First-principles data

formula; symmetry; system; theory; remark; result; measured
WTi2SiC4; P3m1; -; r2SCAN+rVV10; -; formation energy -0.1 eV per atom; -
W4Ti3; R3m; -; r2SCAN meta-GGA; -; volume 16 Å³ per atom; -
CaAuAs; P6_3mc; -; RPA@r2SCAN; doubtful: it includes the strain energy of another functional's geometry; formation energy -0.9 eV per atom; -
magnesium fluorotitanate; C2/m; -; r2SCAN meta-GGA; -; "lowest optical phonon at the zone centre (negative if imaginary) -34.20 cm⁻¹; mean electronic relative permittivity 2.138; long-wavelength refractive index (mean over directions) 1.462"; -
monoclinic ZrO2; P21/c; at 15 GPa; DFT (PBEsol); -; volume 11 Å³ per atom; ZrO2 (P21/c) at ambient pressure: volume 11.88 Å³/atom (diffraction)
BeCd3Te4; P3m1; -; r2SCAN meta-GGA; without LO-TO splitting; highest zone-center phonon frequency 451 cm⁻¹; -
ZrSn3O8; Pmmm; -; r2SCAN meta-GGA; -; "lowest optical phonon at the zone centre (negative if imaginary) 76.66 cm⁻¹; mean lattice thermal conductivity at 300 K 32.01 W/(m K); mean lattice thermal conductivity at 300 K with a single isotope of each element 33.23 W/(m K)"; -
Hg4Sn3PbS4; P3m1; -; r2SCAN meta-GGA; doubtful: it relaxed to a cell whose proportions differ from the given one's by over 8%; "hole mass (harmonic mean over directions) 0.641 m_e; energy of mixing from HgSnS and HgPbS in the P3m1 structure -5.853 meV/atom"; -
TaNb2Se6H3; Cm; -; rVV10; without LO-TO splitting; highest zone-center phonon frequency 1216 cm⁻¹; -
WRu2Ni; P4/mmm; -; r2SCAN meta-GGA; -; "lattice constant a 3.819 Å; lattice constant c 3.647 Å; density 13.88 g/cm³; mean distance to the nearest neighbour 2.640 Å"; -
LiLaSn2O6; R3; -; SevenNet-0+D3(BJ) (machine-learned potential); -; bulk modulus 130 GPa; -
KLaGe2O6; Imm2; -; HSE06 hybrid DFT; -; formation energy -2.1 eV per atom; -
ordered Ba0.5Sr0.5ZnSi0.75Ge0.25; I4mm; -; DFT (PBEsol); -; formation energy -0.4 eV per atom; -
ordered WS1.25Se0.75; Pm; -; rVV10; -; volume 20 Å³ per atom; -
Zr3Ag2AuAl3; P-62m; -; rMS-RPBEl; -; formation energy -0.4 eV per atom; -
Ba2MgS2I2; I4/mmm; -; r2SCAN meta-GGA; doubtful: two programs disagree under PBEsol; lattice thermal conductivity along the c axis at 300 K 0.607 W/(m K); -
Rb2NaP; P6_3/mmc; -; DFT (PBEsol); -; "shear modulus (Hill average) 9.70 GPa; Young's modulus (Hill average) 24.22 GPa; elastic constant C11 33.00 GPa; elastic constant C12 11.80 GPa; elastic constant C13 9.98 GPa"; -
Ti2VRh9; P-3m1; -; optB88-vdW; doubtful: it includes the strain energy of another functional's geometry; formation energy -0.6 eV per atom; -
Fe3PbSn2; P6/mmm; -; MACE-MPA-0 (machine-learned potential); not the ground state; lowest optical phonon at the zone centre (negative if imaginary) 66.66 cm⁻¹; -
InAl2NP2; P3m1; -; DFT (PBEsol); -; volume 19 Å³ per atom; -
Nb3Ru4Ir; I4/mmm; -; HISS; -; calculated band gap 0.0 eV; -
TeOF2; Pca2_1; -; HSE06+D3(BJ); -; lowest optical phonon at the zone centre (negative if imaginary) 28.83 cm⁻¹; -
KZrAsO5; C2/c; -; r2SCAN meta-GGA; doubtful: two programs disagree under PBEsol; calculated band gap 3.8 eV; -
La2NiZn; Amm2; under 1.5 GPa; r2SCAN meta-GGA; -; volume 25 Å³ per atom; -
ErAu5; F-43m; -; HSEsol; -; calculated band gap 0.0 eV; -
Sr2Ru2NiIrAs4; C222; (010) plane strained biaxially by -3.6%; HSE06 hybrid DFT; -; lowest optical phonon at the zone centre (negative if imaginary) 21.65 cm⁻¹; -
Al6PAs2Sb3; P3m1; -1.5% biaxial strain in the (0001) plane; r2SCAN meta-GGA; -; volume 25 Å³ per atom; -
GeC; R3m; -; PBE0; -; calculated band gap 3.4 eV; -
Zr2MnRh; P4/mmm; -; DFT (PBEsol); doubtful: it relaxed to a cell whose proportions differ from the given one's by over 8%; volume 16 Å³ per atom; -
ordered CuBS1.5Se0.5; C2; (001) plane strained biaxially by -2%; DFT (PBEsol); without LO-TO splitting; highest zone-center phonon frequency 678 cm⁻¹; -
Y2BiSbSe6; Pm; -; DD-RSH-CAM+SOC; -; calculated smallest direct gap 1.161 eV; -
SrY2Te4; P2/m; -; GW (G0W0@r2SCAN); -; calculated band gap 1.8 eV; -